Simulation summary

WC predicts that PbCd$_4$Se$_5$ [#82] (remark: doubtful) has a hole conductivity effective mass (directional harmonic mean) of 0.888 m_0.
PET-MAD-S 1.6 (machine-learned potential) gives Pd$_3$Al [#139] an E$_f$ of -0.6 eV/atom.
DFT (PBE) gives LaCrGe$_3$ [#194] a magnetic moment of 0.3 μB/atom. Experiment gives it a saturation moment per atom of 0.25 μB (hexagonal).
HSE06+D3 predicts that C$_{22}$H$_{24}$S$_2$ [#2] has a computed bandgap of 3.5 eV.
DFT (PBE) gives Mn$_2$RhCoAs$_2$ [#6] a mean atomic volume of 14 Å^3/atom.
DFT (PBEsol) predicts that Ti2RuNiBi2 [I-42d] has a mean atomic volume of 19 Å^3/atom.
DFT-LDA gives LiZr$_4$In [#65] a N(E) within ~0.2 eV of E$_F$ of 0.901 states/eV per atom.
PBEsol+SOC gives Gd$_3$S$_2$F$_4$ [#139] a largest atomic spin magnetic moment of 6.566 μB and a largest magnitude of the atomic orbital moment μ$_L$ of 0.574 μB.
rVV10 gives CdLa2MnO6 [R-3] a C33 of 212.6 GPa, a C44 of 25.48 GPa, a largest atomic spin magnetic moment of 2.525 μB, an E$_{MAE}$ (easy axis > 0) of 0.008 meV/atom, a K$_{MCA}$ (> 0 for an easy axis) of 0.097 MJ/m³ and a μ$_{orb}$ of the most magnetic element of -0.026 μB.
RPA@r²SCAN gives W2Mn3Co [R-3m] an E$_f$ of 0.0 eV/atom.
r²SCAN+SOC gives Sc$_3$Ir$_2$Hg$_3$ [#189] a N(E) within ~0.2 eV of E$_F$ of 0.576 states/eV per atom.
PBEsol+DMFT predicts that Ti2TaV3C4 [P-3m1] (at 12 GPa) has a largest screened d-shell local moment in the paramagnetic phase of 0.486 μB, a maximum instantaneous local moment of a d shell of 1.835 μB and a mass enhancement factor of 1.434.
r²SCAN+rVV10 predicts that GeW4Se10 [P-3m1] has a mean atomic volume of 21 Å^3/atom.
HSE06 hybrid DFT gives TaRh [#129] (remark: doubtful: it includes the strain energy of another functional's geometry) an E$_f$ of -0.6 eV/atom.
DFT (PBEsol) gives Mo$_3$Co$_3$Cu [#160] (under 12 GPa pressure) a magnetic moment of 0.2 μB/atom.
r²SCAN+D3(BJ) gives LaAgGa [#194] a mean atomic volume of 24 Å^3/atom.
SevenNet-l3i5 (machine-learned potential) predicts that Mo$_2$CoAg [#25] (remark: without LO-TO splitting) has an ω$_{max}$(Γ) of 229 1/cm.
SCAN gives BeHg3STe3 [Amm2] an E$_f$ of -0.2 eV/atom.
r2SCAN meta-GGA predicts that Sb$_2$SeO$_6$ [#68] has an electron effective mass m* of 0.59 m_0.
DFT-LDA gives La4Bi3Te [Fmmm] a N(E) within ~0.4 eV of E$_F$ of 0.321 states/eV per atom.
HSE06 hybrid DFT gives Mn$_3$Ge [#223] (using the Mo$_3$Ge cell parameters) a N(E) within ~0.2 eV of E$_F$ of 0.405 states/eV per atom, a spin polarisation near the Fermi level of -51.45 %, a polycrystalline shear modulus in the Voigt-Reuss-Hill approximation of 63.62 GPa, a Young's modulus (Voigt–Reuss–Hill average) of 159.1 GPa, a C11 of 238.9 GPa and a C12 of 39.66 GPa.
r2SCAN meta-GGA predicts that CoPt [#51] (under 20 GPa pressure) has a N(E) within ~0.2 eV of E$_F$ of 0.753 states/eV per atom, a Fermi-surface average of v$_F$ of 3.816 10⁵ m/s, a spin polarisation near the Fermi level of -62.83 % and a largest atomic spin magnetic moment of 2.136 μB. Measurements on CoPt (CuAuI type, P4/mmm) at ambient pressure find an ordered moment of 1.6 μB (for Co, atomically ordered).
SevenNet-0 (machine-learned potential) predicts that Ti$_2$Ru$_3$IrCo$_2$ [#25] (remark: doubtful: it relaxed to a cell whose proportions differ from the given one's by over 8%) has a mean atomic volume of 14 Å^3/atom.
r²SCAN+D3(BJ)-ATM gives C4H6N4O3S2 [P-1] (at 3 GPa) an electron effective mass m* of 2.56 m_0.